enstatite (MgSiO₃), (011) face; r²SCAN; surface formation energy: 1.36 J m-2
(111) monoclinic TlCu₂Te₃ surface (Cc); r²SCAN+rVV10; surface formation energy: 0.52 J m-2
(101) tetragonal LaAgSb₂ surface (P4/nmm); r²SCAN; surface formation energy: 0.82 J m-2
(010) CrB-type NiB surface, slab: large; r²SCAN; r2SCAN-calculated carbon adsorption energy ΔE_C: 3.15 eV; r2SCAN-calculated oxygen adsorption energy ΔE_O: 0.16 eV; carbon adsorption energy minus oxygen adsorption energy with the r2SCAN meta-GGA functional: 2.99 eV
HfMnAs (Pnma), (101) surface; r²SCAN; work function φ: 3.82 eV
Zr4NiZn (I422), (111) surface, no spin; r²SCAN; work function φ: 3.65 eV
orthorhombic In₄Te₃ (Pnnm); r²SCAN+rVV10; formation energy: -0.38 eV/atom [measured: formation enthalpy -235.5 kJ/mol (powder, 298.15 K, bomb calorimetry of the reaction with Te to InTe)]
(0001) rhombohedral HfNb₂C₂ surface (R3̄m); r²SCAN; work function φ: 4.68 eV
Fe8Al2Si (C2/m), (51-1) surface; RPBE; RPBE E_ads(H₂O, molecular): -0.22 eV
triclinic Ca₅Dy₃Mn₃Ti₅O₂₄ (P1); HSE06; V/N: 11.2 Å³/atom
trigonal Cu₁₈Sc₁₇AlO₃₆ (P3̄m1); r²SCANh; net spin moment: 0.00 μB per atom
Tl2Zn3F8 (C2/m); HSE06; calculated VBM–CBM gap: 5.08 eV
(11̄0) triclinic In₇NbSe₂₀ surface (P1); r²SCAN+rVV10; surface formation energy: 0.15 J m-2
(111̄) monoclinic Pd₄Cu₃ surface (C2/m); r²SCAN; surface formation energy: 1.60 J m-2
Rh2O3(II)-type Fe2O3 (Pbcn), (100) surface; r²SCAN+U; ionisation energy: 5.84 eV [measured: Fe2O3 (hematite (alpha, corundum type), R-3c): ionisation energy 6.6 eV (film, photoelectron spectroscopy)]
tetragonal TbCoSi (P4/nmm); r²SCAN; ρ: 7.74 g/cm³; energy above the lowest-energy combination of other phases: -45 meV/atom; total DOS at the Fermi energy: 0.41 per eV per atom
Bi2SiO5 (Cmc21), Ti on Bi's site; the study of a defect (r²SCAN, against HSE06's band edges); energy of formation of the defect with the Fermi energy at the gap centre, in the growth limit that favours it: 1.67 eV
Co3O4 (Fd-3m); r²SCAN; V/N: 9.3 Å³/atom [measured: volume 9.43 Å³/atom (301 K, diffraction)]
GdHBrF (R-3m); PBEsol ΔSCF, scaled to measurement; estimated E_abs (Ce³⁺, lowest 4f→5d): 4.16 eV
monoclinic Ba₆IrO₂ (C2/m); r²SCAN; calculated VBM–CBM gap: 0.00 eV
ScZr2Si2 (P4/mbm), (001) surface, slab: large; r²SCAN; r2SCAN-calculated fluorine adsorption energy ΔE_F: -2.942 eV
orthorhombic Ca₃Ag₃Zn₂ (Cmcm); r²SCAN; G-modulus: 19 GPa; E: 50 GPa
(101̄0) hexagonal Ca₂Au₆Ge₃ surface (P6̄2m); r²SCAN; surface formation energy: 0.73 J m-2
monoclinic Dy₂Zr₂N₃ (C2/m), neutral N vacancy, μ_N at the N-rich limit; r²SCAN; E_f: 4.60 eV
tetragonal La₂RhAl₄Ge₂ (I4/mmm); r²SCAN; K_0: 82 GPa
cubic FeCo₁₀B₃ (Fm3̄m), dilute limit of V doping; r²SCAN; vanadium heat of solution: -1.25 eV; dissolution energy of vanadium at saturation: 0.05 eV; V-induced volume change per dopant atom: -1.5 Å3
cubic FeCo₄Al₃ (Im3̄m), elements: metals; r²SCAN; energy cost of the most favourable interchange of two atoms of different species: 0.07 eV
monoclinic MgZn₂Se₃ (Cc); DD-RSH-CAM with spin-orbit coupling; calculated VBM–CBM gap: 3.38 eV
HfTeS (P3m1); r²SCAN+rVV10; formation energy: -1.38 eV/atom
fergusonite-type NdTaO₄; HSE06 (remark: 4f moments left out); net spin moment: 0.00 μB per atom
monoclinic (NO₂)AsF₆ (C2/m), Mo-for-As substitution; r²SCAN+rVV10, against HSE06's band edges; depth of the donor charge transition level from the CBM: 2.19 eV; acceptor ionization energy: 5.53 eV; ionization energy of the deepest defect level, measured from the nearer band edge: 2.19 eV
triclinic Y₇RhZr₈N₁₆ (P1̄); PBEsol; K_0: 218 GPa